DFT results

Crystal & Space group & Case & Theory & Remark & Highest optical phonon frequency at Γ [cm⁻¹] & experimental value \\
\hline
H & I4/mmm & at 2 GPa & DFT-LDA & without LO-TO splitting & 4070 & H2 (P63/mmc) at ambient pressure: highest zone-centre phonon = 4150 cm⁻¹ (coherent Raman spectroscopy of the Q1(0) vibron) \\
LaAg₂GeSi & I4mm, No. 107 & - & SevenNet-0 (machine-learned potential) & without LO-TO splitting & 322 & - \\
Lu₂Se₃ & C2/c, No. 15 & - & GGA-PBEsol & without LO-TO splitting & 199 & - \\
Al₄NPAs₂ & Pm, No. 6 & - & GFN1-xTB (tight binding) & without LO-TO splitting & 479 & - \\
TiNbGaAl & Pmmm, No. 47 & (100) biaxial strain, ε_∥ = +2%, ε_⊥ = 0 & r²SCAN & without LO-TO splitting & 310 & - \\
Ga₂NSb & Pmc2₁, No. 26 & +2.4% strain applied along the [100] axis & GGA-PBEsol & without LO-TO splitting & 565 & - \\
Hg₂GeSiBi₄ & I-4, No. 82 & - & GGA-PBEsol & without LO-TO splitting & 276 & - \\
SrAl2B2O7 & R32 & - & GGA-PBEsol & without LO-TO splitting & 1271 & - \\
Hf₂S₃ & R-3m, No. 166 & - & rVV10 & without LO-TO splitting & 346 & - \\
XA-type Fe₂CoSi & - & (001) biaxial strain, ε_∥ = +1.5%, ε_⊥ = 0 & r²SCAN & without LO-TO splitting & 327 & - \\
TiMoSSe₃ & P3m1, No. 156 & ε_biax = -0.8% in the (0001) plane & rVV10 & without LO-TO splitting & 366 & - \\
Rh₄As₄Te₃S & Cm, No. 8 & fixed Rh₄As₄Se₃S cell & MACE-MPA-0 (machine-learned potential) & without LO-TO splitting & 317 & - \\
Cs₂K₃NaH₄F₂ & C2, No. 5 & - & GGA-PBEsol & without LO-TO splitting & 871 & - \\
B₂Al₂NP₃ & C2, No. 5 & - & PET-OMAD-S (machine-learned potential) & without LO-TO splitting & 812 & - \\
YScGe₂ & Amm2, No. 38 & - & SevenNet-0 (machine-learned potential) & without LO-TO splitting & 182 & - \\
Hf₆NiGa₂ & P-62m, No. 189 & - & PET-OMat-S (machine-learned potential) & without LO-TO splitting & 215 & - \\
MnP-type NiGe & - & -2% strain applied along the [001] axis & HSE & without LO-TO splitting & 279 & - \\
BaPd₂Sn & R-3m, No. 166 & fixed BaRh₂Sn cell & r²SCAN & without LO-TO splitting & 196 & - \\
Ti₂NiPd & P4mm, No. 99 & - & r²SCAN & without LO-TO splitting & 278 & - \\
Ga2InN2As & P3m1 & - & GGA-PBEsol & without LO-TO splitting & 598 & - \\
LaYTa₂O₈ & C2, No. 5 & - & r²SCAN & without LO-TO splitting & 813 & - \\
GaN & R3m, No. 160 & ε_biax = +0.8% in the (0001) plane & GGA-PBEsol & without LO-TO splitting & 696 & unstrained GaN (F-43m): highest zone-centre phonon = 552 cm⁻¹ \\
PSF₃ & Pmn2₁, No. 31 & under an applied pressure of 0.5 GPa & PBEsol+D3 & without LO-TO splitting & 917 & - \\
SrMnF6 & R-3m & - & PET-OMat-S (machine-learned potential) & without LO-TO splitting & 578 & - \\
ZrIrBi & F-43m & - & GGA-PBEsol & without LO-TO splitting & 183 & - \\
BaMg₂Cu₂ & I4/mmm, No. 139 & - & SG4 & without LO-TO splitting & 251 & - \\
NbNS & Immm, No. 71 & - & HSE & without LO-TO splitting & 1007 & - \\
Y₃Rh₂Ag & P4/mmm, No. 123 & - & GGA-PBEsol & without LO-TO splitting & 189 & - \\
NbRuSi & P-6m2, No. 187 & - & rev-vdW-DF2 & without LO-TO splitting & 360 & - \\
SrLiN & I4mm, No. 107 & - & WC & without LO-TO splitting & 572 & - \\
chalcopyrite Ga₀.₅Al₀.₅N & - & - & GGA-PBEsol & without LO-TO splitting & 712 & - \\
CoPtBr₆ & R-3, No. 148 & - & GGA-PBEsol & without LO-TO splitting & 215 & - \\